First-principles data

Q: What does r2SCAN+D4 give for BeCdSe2 in I-42d?
A: The volume is 21.9 Å³/atom.

Q: What does r²SCAN give for Sn2S3Se in Ima2 (-1% equibiaxial strain in (001))?
A: The lattice constant a is 7.457 Å, the lattice constant b is 10.44 Å, the lattice constant c is 7.456 Å, the density is 4.721 g/cm³, the mean distance to the nearest neighbour is 2.592 Å and the shortest distance from S to its first shell of neighbours is 2.573 Å.

Q: What does PBEsol give for BaSrCu2As2 in P-3m1 (in the BaSrPt2As2 lattice) (remark: doubtful)?
A: The resistivity from phonons at 300 K (in the basal plane) is 61.60 μΩ cm, the resistivity from phonons at 300 K (along c) is 418.8 μΩ cm, the electron-phonon coupling constant λ is 0.201 and the electrons' mean free path at 300 K is 8.355 nm.

Q: What does r²SCAN give for ZnAl2GeN4 in Pm?
A: The lowest optical phonon at the zone centre (negative if imaginary) is 143.1 cm⁻¹, the mean electronic relative permittivity is 4.901 and the long-wavelength refractive index (mean over directions) is 2.214.

Task: estimate the SG4 result for CaAuCuGe2 in I-4m2.
Answer: volume 18.5 Å³/atom

Q: What does r2SCAN+SOC give for Sr2PdPtGe6 in Amm2 (remark: doubtful: it includes the strain energy of another functional's geometry)?
A: The formation energy is -0.60 eV/atom.

Task: estimate the HSE06 result for ScIr2Ga in Fm-3m (+2% equibiaxial strain in (110)).
Answer: lowest optical phonon at the zone centre (negative if imaginary) 149.8 cm⁻¹

Q: What does PBEsol give for CsMg4PAs2 in P4/mmm (remark: doubtful)?
A: The static dielectric constant is 13.9.

Task: estimate the r2SCAN-L result for Z-phase TaCrN (-0.5% equibiaxial strain in (100)).
Answer: density of states within about 0.2 eV of the Fermi level 0.364 states/eV per atom, energy relative to the unstrained cell 1.071 meV/atom and mean in-plane stress, positive in tension -2.782 GPa

Task: estimate the r2SCAN+D3(BJ) result for HSbS2 in C2/m (+0.8% equibiaxial strain in (010)).
Answer: theoretical smallest direct gap 1.791 eV

Q: What does HSE06 give for WAg3 in Pmmm?
A: The theoretical band gap is 0.00 eV.

Q: What does DD-RSH-CAM give for ScGaN2 in R-3m (-2% uniaxial strain along [0001])?
A: The theoretical band gap is 2.79 eV.

Task: estimate the AM05 result for TaRu in P4/nmm.
Answer: theoretical band gap 0.00 eV

Q: What does HSE06 give for ZnIr2Ga in Fm-3m (in the ZnCo2Ga lattice)?
A: The theoretical band gap is 0.00 eV.

Q: What does r²SCAN give for Cs3K2LiSb2 in R-3m?
A: The lowest optical phonon at the zone centre (negative if imaginary) is 33.13 cm⁻¹, the mean electronic relative permittivity is 5.869 and the long-wavelength refractive index (mean over directions) is 2.422.

Q: What does LDA give for CsAgSnCl6 in P312?
A: The shear modulus (Hill average) is 3.60 GPa, the Young's modulus (Hill average) is 10.17 GPa, the elastic constant C11 is 28.52 GPa, the elastic constant C12 is 21.91 GPa and the elastic constant C13 is 15.22 GPa.

Task: estimate the PBEsol result for ScZrRu2 in I4/mmm.
Answer: density of states within about 0.4 eV of the Fermi level 0.505 states/eV per atom

Task: estimate the HSE06 result for Hf2S in P6_3/mmc (-1.2% strain applied along the [11-20] axis).
Answer: lowest optical phonon at the zone centre (negative if imaginary) 80.27 cm⁻¹

Task: estimate the LDA result for half-Heusler ScPdSb in F-43m (+1.5% biaxial strain in the (001) plane).
Answer: energy relative to the unstrained cell 4.781 meV/atom and mean in-plane stress, positive in tension 2.507 GPa

Q: What does PET-OMat-S (machine-learned potential) give for ScNiGe in P6_3mc?
A: The shear modulus (Hill average) is 58.12 GPa, the Young's modulus (Hill average) is 148.7 GPa, the elastic constant C11 is 216.8 GPa, the elastic constant C12 is 99.47 GPa, the elastic constant C13 is 70.52 GPa and the elastic constant C33 is 135.3 GPa.

Task: estimate the PBEsol result for Sc3HfGa2C2 in P3m1.
Answer: theoretical band gap 0.00 eV

Q: What does DD-RSH-CAM+SOC give for LuMoO4Br in P-1 (-1.6% strain applied along the [001] axis)?
A: The theoretical band gap is 4.13 eV.

Task: estimate the rMS-RPBEl result for BeO2 in Pa-3.
Answer: volume 6.8 Å³/atom

Q: What does HSE03 give for LiICl2 in R-3m?
A: The mean electron effective mass is 1.76 m_e.

Q: What does HSE06 give for Cd2C in Fm-3m?
A: The theoretical band gap is 0.00 eV.

Q: What does r²SCAN give for rock-salt VC in Fm-3m?
A: The volume is 8.9 Å³/atom.
In the lab, it shows a volume of 9.14 Å³/atom (diffraction).

Task: estimate the SOGGA11 result for Zr2Ta2AgAu in P4mm.
Answer: volume 19.6 Å³/atom

Task: estimate the PBEsol result for AgAlS2 in R-3m (remark: without LO-TO splitting).
Answer: highest zone-center phonon frequency 466 cm-1

Task: estimate the PBEsol result for KAgH3 in I4/mmm.
Answer: lowest optical phonon at the zone centre (negative if imaginary) 81.85 cm⁻¹

Task: estimate the HSE06 result for Na3Tl2InO6 in C2/m.
Answer: theoretical band gap 2.23 eV

Q: What does r²SCAN give for BeAg2TiS4 in I-42m (-2% strain applied along the [100] axis) (remark: without LO-TO splitting)?
A: The highest zone-center phonon frequency is 480 cm-1.

Task: estimate the r2SCAN+D3(BJ)-ATM result for Sn2HfGeN4 in Cm (+3% strain applied along the [010] axis).
Answer: static dielectric constant 20.0